When Al5P2AsSb2 in Imm2 is calculated with TPSS, the calculated energy band gap is 0.78 eV.
We ran HSE06 on monoclinic SrPb₂SnTe₃S in Pm, No. 6 (uniaxial strain ∥ [100]: -2%) and found that its calculated energy band gap is 1.03 eV.
When monoclinic Sc₆S₂Se₂Te₅ in C2/m, No. 12 is calculated with M08-SO, the calculated energy band gap is 3.41 eV.
We ran WC on tetragonal In₃Au₂P₅ in P4/mmm, No. 123 and found that its calculated energy band gap is 0.00 eV.
When rhombohedral KTlI₂ in R3̄m, No. 166 (under 4 GPa) is calculated with HSE06, the calculated energy band gap is 3.56 eV.
When orthorhombic Sc₂MnTeO₈ in Cmmm, No. 65 (opposite spins on successive (010) layers) is calculated with HSE06, the calculated energy band gap is 2.22 eV.
We ran HSE06 on trigonal TaSn₃S₂Se₆ in P3m1, No. 156 and found that its calculated energy band gap is 0.00 eV.
When tetragonal Sr₂HfNiO₆ in P4/mmm, No. 123 (-2.25% equibiaxial strain in (110), other strain components zero) is calculated with HSE06, the calculated energy band gap is 0.00 eV.
We ran M06-SX on monoclinic HfZrSi₄C₆ in Cm, No. 8 and found that its calculated energy band gap is 1.31 eV.
We ran r2SCAN on MgCdZn4Se6 in P3m1 and found that its calculated energy band gap is 1.54 eV.
When Lu3ZrRu4 in C2/m is calculated with HSE06, the calculated energy band gap is 0.00 eV.
We ran HSE06 on tetragonal Al₅SiTe₄ in I4/m, No. 87 (at the lattice parameters of Sc₅SiTe₄) and found that its calculated energy band gap is 0.00 eV.
We ran HSE06 on rhombohedral Ba₂BiTaO₆ in R3̄, No. 148 and found that its calculated energy band gap is 3.60 eV. When Ba2BiTaO6 (R-3) is measured, the band gap is 3.2 eV (film, 40 nm, optical absorption).
When orthorhombic CrMnO₂F₂ in Cmmm, No. 65 is calculated with HSE06 (remark: doubtful), the calculated energy band gap is 1.49 eV.
We ran rev-vdW-DF2 on triclinic Li₂IrBr₂Cl₄ in P1̄, No. 2 (biaxial ε∥ = -1%, (001) plane) and found that its calculated energy band gap is 0.00 eV.
We ran r²SCAN+rVV10 on orthorhombic Ni₆Pd₂Sn₃Sb in Pmm2, No. 25 (uniaxial strain ∥ [001]: +1%) and found that its calculated energy band gap is 0.00 eV.
We ran SOGGA on orthorhombic ordered Sn₀.₂Ge₀.₈Se in Immm, No. 71 and found that its calculated energy band gap is 0.00 eV.
When monoclinic Sr₂MgI₆ in C2/m, No. 12 is calculated with LDA (VWN), the calculated energy band gap is 3.00 eV.
We ran HISS on trigonal Sc₃Ni₂Cu in P3̄m1, No. 164 (-2.4% equibiaxial strain in (0001), other strain components zero) and found that its calculated energy band gap is 0.00 eV.
When B2 CoFe in Pm3̄m, No. 221 (+4.5% equibiaxial strain in (110), other strain components zero) is calculated with HSEsol, the calculated energy band gap is 0.00 eV. In experiments on unstrained CoFe (phase not stated), the band gap is 0 eV (metallic, no gap).
When tetragonal Cs₂KHfOF₅ in I4mm, No. 107 is calculated with LDA, the calculated energy band gap is 4.46 eV.
When tetragonal Ni₂Al₃ in I4/mmm, No. 139 (uniaxial strain ∥ [100]: +2.4%) is calculated with HSE06, the calculated energy band gap is 0.00 eV.
When orthorhombic CsNbS₃ in Amm2, No. 38 is calculated with HSE06, the calculated energy band gap is 1.71 eV.
When monoclinic SbCuTe₂ in P2₁/m, No. 11 (at the lattice parameters of NbCuTe₂) is calculated with HSE06, the calculated energy band gap is 0.00 eV.